InSc2C (#166) was studied in DFT-r2SCAN, where its DOS near E_F (about ±0.4 eV) equals 0.443 states/eV per atom.

Bi2In6Au (#10) was studied in DFT (LDA), where its DOS near E_F (about ±0.2 eV) equals 0.461 states/eV per atom.

Within DFT-r2SCAN, a substitutional N impurity at the S site (NS) (site 4 of 4) in MnY2S4 (#36) (site fraction 1/16) (remark: not the ground state) is found to have a substitution energy E_sub of 2.47 eV.

Within MS-PBEl, OsTe2 (100) (#58) (5.3-Å-thick slab) (remark: doubtful: it includes the strain energy of another functional's geometry) is found to have a surface energy γ of 1.71 J m⁻².

Within DFT-HSE06, V2BaO6 (#21) is found to have a unit cell dimension a of 8.469 Å, a lattice parameter b of 12.75 Å and a lattice parameter c of 7.955 Å. When it is measured, a = 8.48, b = 12.61, c = 7.92 Å (synchrotron powder X-ray diffraction, on the paper's own axes).

SnNi2Zr2 (100) (#136) (14.0-Å-thick slab) was studied in SOGGA, where its vacuum work function equals 3.63 eV.

H-type La2Si2O7 was studied in DFT-PBEsol, where its formation energy from the elements equals -3.28 eV per atom.

Within PET-OMat-S (machine-learned potential), BPSe4 (#82) is found to have a formation energy from the elements of -0.09 eV per atom.

MgCa4 (#87) was studied in DFT-HSE06, where its DOS near E_F (about ±0.4 eV) equals 0.855 states/eV per atom.

Within DFT-HSE06, a substitutional Cd impurity at the Au site (CdAu) in AuPdZr2 (#123) (site fraction 1/8) is found to have a DOS near E_F (about ±0.4 eV) of 0.835 states/eV per atom.

orthorhombic NiTiSi (#62) was studied in OFR2, where its DOS near E_F (about ±0.4 eV) equals 0.521 states/eV per atom.

Within DFT-HSE06, a neutral Cd vacancy defect (VCd) (next to 1 S and 3 Te) in Zn3CdSTe3 (#6) (32 atoms per supercell) is found to have a calculated largest E_g near the Fermi energy of 1.625 eV and a calculated HOMO-LUMO gap of 0.000 eV.

Within DFT-r2SCAN, Hg2MgS3 (010) (#44) (18.4-Å-thick slab) is found to have a calculated energy gap of 1.27 eV.

Within DFT-PBEsol, Ti2CSb (11-20) (#166) (9.6-Å-thick slab) is found to have a DOS near E_F (about ±0.2 eV) of 0.735 states/eV per atom.

Ca2Pd6Sb (C2/m) was studied in PET-MAD-S 1.6 (machine-learned potential) (remark: without LO-TO splitting), where its ω_max(Γ) equals 249 cm-1.

Within DFT-PBEsol, La6Pt4NiAuIn6 (P-62m) is found to have a DOS near E_F (about ±0.4 eV) of 0.644 states/eV per atom, a maximum zone-centre phonon frequency ω_max of the modelled cell of 193.0 cm-1 and an enthalpy of mixing ΔH_mix from the P-62m end members La3Pt2NiIn3 and La3Pt2AuIn3 of -1.233 meV/atom.

In2CuLa (#63) was studied in DFT-HSE06, where its calculated energy gap equals 0.00 eV.

A neutral Sr vacancy defect (VSr) (next to 6 Pt) in GaPt3Sr4 (#25) (32-atom simulation cell, with respect to the elemental phases) was studied in r2SCAN+SOC (remark: doubtful: it includes the strain energy of another functional's geometry), where its formation energy E_f equals 3.16 eV.

Eu2PBr (#166) was studied in HSE12, where its maximum site-projected spin moment equals 6.723 μ_B.

A substitutional Pt impurity at the Ni site (PtNi) (site 2 of 2) in α-MoNiO4 (site fraction 1/4) was studied in PBEsol+SOC, where its net spin magnetic moment per cell equals 5.975 μ_B, its maximum site-projected spin moment equals 1.508 μ_B and its largest orbital moment magnitude on any atom equals 0.177 μ_B.

A substitutional Sb impurity at the Cr site (SbCr) in GaCr4W (#216) (site fraction 1/16) was studied in DFT-HSE06, where its substitution energy E_sub equals 0.88 eV.

Within DFT-r2SCAN, F substituting for O in PNO (Cc) (1 in 12) is found to have a net spin magnetic moment per cell of 1 μ_B and a maximum site-projected spin moment of 0.163 μ_B.

The (010) surface of Cu2V2O7 (Fdd2) (10.2 Å film) was studied in DFT-r2SCAN (remark: not the ground state), where its VBM depth below vacuum equals 6.88 eV.

Within r2SCAN+SOC, Hf3N (11-20) (#167) (11.0-Å-thick slab) (remark: doubtful: it includes the strain energy of another functional's geometry) is found to have a surface energy γ of 2.66 J m⁻².